The (11-20) facet of Na4BaAs2 (R-3m) (12.5 Å film) was studied in HSEsol (remark: doubtful: it includes the strain energy of another functional's geometry), where its γ_surf equals 0.48 J/m^2.

Within PBEsol, V_Sn^{0} in Y5Rh2Sn (Fmmm) (32-atom cell) is found to have a density of states N(E) averaged over approximately EF ± 0.4 eV of 0.918 states/eV per atom.

The (11-20) facet of Hf4GaSnN2 (P-6m2) (6.4 Å film) was studied in WC, where its E_vac − EF equals 3.26 eV.

Within PET-MAD-S 1.6+D3(BJ) (machine-learned potential), kesterite-type Cu2ZnSiS4 is found to have an average volume per atom of 17.6 Å³/atom. Measurements on Cu2ZnSiS4 (Pmn21) find a volume of 18.26 Å³/atom (296 K, diffraction).

As_S (site 1 of 8) in Hf2ZrNbS8 (P3m1) (1 in 24) was studied in r²SCAN+D3(BJ), where its substitutional energy equals 2.98 eV.

The (001) surface of SrMgSn (Pnma) (17.5 Å film) was studied in HSE06, where its conduction band minimum below the vacuum level equals 2.07 eV.

The (100) facet of Cs2UO4 (I4/mmm) (10.9 Å film) was studied in HSE06, where its computed minimum direct band gap equals 3.093 eV.

The (100) facet of MgZn2S2Se (Imm2) (11.7 Å film) was studied in SOGGA, where its conduction band minimum below the vacuum level equals 3.56 eV.

Within PET-OMat-S (machine-learned potential), the (110) surface of Y4Ag3Zn (P4/mmm) (5.0 Å film) is found to have a γ_surf of 0.88 J/m^2.

Within r²SCANh, MgHfN2 (Fdd2) is found to have a computed energy gap of 3.61 eV.

The (110) surface of Fe4CoGa (P4/mmm) (8.1 Å film) was studied in r2SCAN, where its E_vac − EF equals 4.79 eV.

Within r²SCAN+D3(BJ), V_Sn^{0} (site 1 of 3) in TiSn3S5Se3 (P1) (24-atom cell) is found to have a mean radial shift ⟨Δr⟩ of the defect's first neighbours (negative if inward) of -0.209 Å and a max. displacement of host atoms of 1.186 Å.